{"compound": "CaAgTeF", "space_group": "P4/nmm", "system": "+0.5% uniaxial strain along [001]", "method": "HSE06", "computed E_gap [eV]": 2.14}
{"compound": "Ge₂Si₃", "space_group": "Imma", "system": "(010) in-plane biaxial strain of +1%", "method": "PBEsol", "computed smallest direct gap [eV]": 0.288}
{"compound": "K₂NiCl₄", "space_group": "I4/mmm", "method": "PBEsol", "electronic density of states near the Fermi level (within about 0.2 eV) [states/eV per atom]": 0.263, "spin polarisation near the Fermi level [%]": 18.00, "largest on-site spin moment [μB]": 0.395}
{"compound": "NaO", "space_group": "P6₃/mmc", "method": "PBEsol", "cell volume per atom [Å³/atom]": 12.4, "measured": "NaO (P-62m): volume = 12.48 Å³/atom (diffraction)"}
{"compound": "2H-YCuO2", "space_group": "P63/mmc", "system": "-2.4% biaxial strain in the (10-10) plane", "method": "evGW0@r2SCAN", "computed smallest direct gap [eV]": 3.903}
{"compound": "Co2NiIrAl4", "space_group": "Pmm2", "method": "HISS", "computed E_gap [eV]": 0.00}
{"compound": "C12H14Ru", "space_group": "P212121", "system": "at 1.5 GPa", "method": "HISS", "computed E_gap [eV]": 4.34}
{"compound": "Fe₃CoPtNi₇", "space_group": "Pmmm", "method": "SevenNet-0 (machine-learned potential)", "E_form [eV atom⁻¹]": -0.03}
{"compound": "Mg₂Hg₃Te₅", "space_group": "I-4m2", "system": "(001) in-plane biaxial strain of -0.8%", "method": "r2SCAN", "me* [m₀]": 0.07}
{"compound": "K4NiO4", "space_group": "C2/m", "system": "on the lattice of Rb4NiO4", "method": "PBEsol", "electronic density of states near the Fermi level (within about 0.2 eV) [states/eV per atom]": 1.019, "spin polarisation near the Fermi level [%]": -99.60, "largest on-site spin moment [μB]": 0.827}
{"compound": "RePtS₃Se", "space_group": "P3m1", "method": "r2SCAN", "magnetization M [μ_B/atom]": 0.15}
{"compound": "Sr₂SnPbO₆", "space_group": "C2/m", "method": "r2SCAN", "me* [m₀]": 0.39}
{"compound": "Sr₂YTaO₆", "space_group": "P2₁/c", "method": "PBEsol", "remark": "doubtful", "direction-averaged hole mass mh (harmonic mean) [m₀]": 3.642}
{"compound": "MgSc₂O", "space_group": "R-3m", "method": "HSE06", "second-order elastic constant C13 [GPa]": 33.52, "second-order elastic constant C33 [GPa]": 162.0, "second-order elastic constant C44 [GPa]": 35.47, "VRH Poisson's ratio": 0.258, "longitudinal sound velocity vl (polycrystalline) [km/s]": 6.801, "aggregate shear-wave velocity VS [km/s]": 3.885}
{"compound": "Cs₂CaMn₂Te₄", "space_group": "C2/m", "system": "(010) in-plane biaxial strain of +2.4%", "method": "r2SCAN", "magnetization M [μ_B/atom]": 0.00}
{"compound": "C₄Se₆", "space_group": "P2₁/c", "system": "pressurized to 2 GPa", "method": "rVV10", "computed E_gap [eV]": 0.96}
{"compound": "TaW₃Ni₂", "space_group": "Cmmm", "method": "LDA", "electronic density of states near the Fermi level (within about 0.2 eV) [states/eV per atom]": 0.643}
{"compound": "GeGaBiSe", "space_group": "P3m1", "system": "on the lattice of GeGaSbSe", "method": "rev-vdW-DF2", "Voigt–Reuss–Hill shear modulus [GPa]": 17.23, "VRH-averaged elastic modulus E [GPa]": 44.93, "second-order elastic constant C11 [GPa]": 80.02, "second-order elastic constant C12 [GPa]": 28.96, "second-order elastic constant C13 [GPa]": 27.55, "second-order elastic constant C33 [GPa]": 38.72}
{"compound": "Ru2Rh4CoCu", "space_group": "C222", "method": "HSE06", "computed E_gap [eV]": 0.00}
{"compound": "SrCd₃Ga₂", "space_group": "P6/mmm", "method": "LDA", "electronic density of states near the Fermi level (within about 0.2 eV) [states/eV per atom]": 0.319}
{"compound": "TiAg", "space_group": "I4₁/amd", "method": "PET-OMat-S (machine-learned potential)", "B0 [GPa]": 103}
{"compound": "Pt2Si3", "space_group": "P63/mmc", "system": "-0.5% uniaxial strain along [11-20]", "method": "OFR2", "computed E_gap [eV]": 0.00}
{"compound": "BaLa₂Fe", "space_group": "R-3m", "method": "PET-OMat-S (machine-learned potential)", "Voigt–Reuss–Hill shear modulus [GPa]": 7.33, "VRH-averaged elastic modulus E [GPa]": 19.43, "second-order elastic constant C11 [GPa]": 39.45, "second-order elastic constant C12 [GPa]": 12.89, "second-order elastic constant C13 [GPa]": 9.65, "second-order elastic constant C33 [GPa]": 26.77}
{"compound": "Ir₄CuAuZn₆", "space_group": "C2/m", "system": "ordered, space group C2/m", "method": "r2SCAN", "lattice parameter a [Å]": 8.364, "unit cell dimension b [Å]": 6.219, "lattice parameter c [Å]": 6.653, "theoretical density [g/cm^3]": 14.37, "mean nearest-neighbor separation [Å]": 2.575}
{"compound": "hcp Ti", "system": "(11-20) in-plane biaxial strain of +0.5%", "method": "spline MEAM (force field)", "cell volume per atom [Å³/atom]": 17.5, "measured": "unstrained Ti (P63/mmc): volume = 17.66 Å³/atom (diffraction)"}
{"compound": "Mg₇Zn", "space_group": "P-6m2", "system": "+1% [1-100] uniaxial strain, lateral dimensions fixed", "method": "SevenNet-0 (machine-learned potential)", "total energy per atom referenced to zero strain [meV atom⁻¹]": 0.329, "uniaxial stress (+ tensile, − compressive) [GPa]": 0.482}
{"compound": "Hf₂Zr₂C₃O", "space_group": "R-3m", "system": "pressurized to 5 GPa", "method": "MACE-MPA-0 (machine-learned potential)", "cell volume per atom [Å³/atom]": 12.4}
{"compound": "VAu₂", "space_group": "Immm", "method": "PBEsol+DMFT", "remark": "not the ground state", "largest local d moment surviving at long times in the paramagnet [μB]": 2.249, "largest instantaneous d-shell moment m_inst [μB]": 2.757}
{"compound": "MgVF₆", "space_group": "I4/mmm", "method": "MVS", "magnetization M [μ_B/atom]": 0.12}
{"compound": "Fe₄CoPd₂Ni", "space_group": "I4/mmm", "method": "SevenNet-l3i5 (machine-learned potential)", "remark": "without LO-TO splitting", "highest phonon wavenumber at q = 0 (without LO–TO splitting) [cm⁻¹]": 229}
{"compound": "NiAg2", "space_group": "C2/m", "system": "at 16 GPa", "method": "PBEsol", "electronic density of states near the Fermi level (within about 0.2 eV) [states/eV per atom]": 0.644, "spin polarisation near the Fermi level [%]": -13.80, "largest on-site spin moment [μB]": 0.127}
{"compound": "MgBAsO₅", "space_group": "P3₁21", "method": "HSE12s", "computed E_gap [eV]": 5.08}